Simulation summary

At the hybrid DFT (HSE06) level, BAs (boron monoarsenide) (space group F-43m) (on the lattice of BP) shows a calculated band gap of 1.7 eV. In the lab, unstrained BAs (cubic (zinc blende), F-43m) shows a band gap of 1.82 eV (single crystal, 300 K, UV-visible absorption).
At the hybrid DFT (HSE06) level, Pb3ZrTi2O9 (space group Cmm2) shows a calculated band gap of 3.3 eV.
At the DFT (PBE) level, WCrP4 (space group Cm) shows a calculated band gap of 0.0 eV.
According to DFT (PBEsol), HfWO4 (space group Pc) (+1.6% biaxial strain in the (010) plane) has a calculated band gap of 0.0 eV.
At the HSE06@PBE level, AlB5N6 (space group P-62m) (at 0.5 GPa) shows a calculated band gap of 5.2 eV.
At the DFT (PBE) level, ordered Ga0.25Al0.75N (space group Cm) (-1.5% biaxial strain in the (001) plane) shows a calculated band gap of 3.6 eV. Measurements on Ga0.25Al0.75N (alloy, wurtzite, P63mc) find a band gap of 5.25 eV (film, 300 K, deep-UV photoluminescence).
At the DFT (r2SCAN) level, BaS2 (space group I4/mmm) shows a calculated band gap of 1.7 eV. Experiment gives BaS2 (C2/c) a band gap of 2.72 eV (nanostructure, diffuse reflectance).
At the HSE06@PBE level, MgCdZn2O4 (space group Pm) shows a calculated band gap of 2.3 eV.